Simulation summary

With M11, we obtain for tetragonal HgPbSe<sub>2</sub> in No. 115 ((110)-plane biaxial strain: +3%) a computed direct band gap of 5.058 eV.

With GAM, we obtain for tetragonal HfPt<sub>2</sub>Ni in No. 123 a density of states within about 0.2 eV of the Fermi energy of 0.183 states/eV per atom and an average v<sub>F</sub> of 3.475 10⁵ m/s.

With r2SCAN+D3(BJ), we obtain for cubic MgHe<sub>2</sub>TiF<sub>6</sub> in No. 225 (remark: doubtful) a reciprocal of the direction-averaged inverse hole effective mass of 3.076 m_e.

Calculations on V3ZrS5Te3 in P3m1 (on the lattice of Hf3ZrS5Te3) with rVV10 yield a density of states within about 0.4 eV of the Fermi energy of 0.773 states/eV per atom, a spin polarisation in the vicinity of the Fermi level of 72.00 % and a maximum local spin moment of 1.435 μ_B.

Calculations on KNa3C4N4 in Fmm2 with LDA yield an electron effective mass m* of 2.06 m_e.

Calculations on rhombohedral ScBiS<sub>3</sub> in No. 161 with PBEsol yield a compression modulus of 67 GPa.

With PBEsol, we obtain for AgInAu2 in Pmm2 a formation energy of -0.09 eV/atom.

With PBEsol, we obtain for SrMgAu2Si2 in P-3m1 a compression modulus of 81 GPa.

With rVV10, we obtain for dehydroxylated pyrophyllite (Al<sub>2</sub>Si<sub>4</sub>O<sub>11</sub>) in No. 2 (remark: without LO-TO splitting) a highest-frequency Γ mode without LO–TO splitting of 1078 cm⁻¹.

With PBEsol, we obtain for tetragonal Ir<sub>2</sub>RhZn in No. 119 a computed bandgap energy of 0.00 eV.

With PBEsol, we obtain for tetragonal Ti<sub>4</sub>CuAg in No. 123 a lowest zone-center optical phonon frequency (negative if imaginary) of 93.37 cm⁻¹.

Calculations on ilmenite ZnSnO<sub>3</sub> (under uniaxial strain of +3.6% in the [0001] direction) with HISS yield a computed bandgap energy of 4.61 eV. As measured, unstrained ZnSnO3 (R-3) has a band gap of 3.7 eV (powder, optical absorption).

With r2SCAN, we obtain for orthorhombic K<sub>3</sub>NbO<sub>4</sub> in No. 44 an electron effective mass m* of 0.64 m_e.

Calculations on hexagonal MgGa<sub>5</sub> in No. 189 with PET-OMat-S (machine-learned potential) yield a V/N of 19.0 Å^3/atom.

Calculations on tetragonal CsRbH<sub>2</sub>Cl<sub>4</sub> in No. 97 with PBEsol+D3(BJ) (remark: without LO-TO splitting) yield a highest-frequency Γ mode without LO–TO splitting of 1270 cm⁻¹.

With r2SCAN, we obtain for TaWN2 in Pmn21 a V/N of 12.3 Å^3/atom.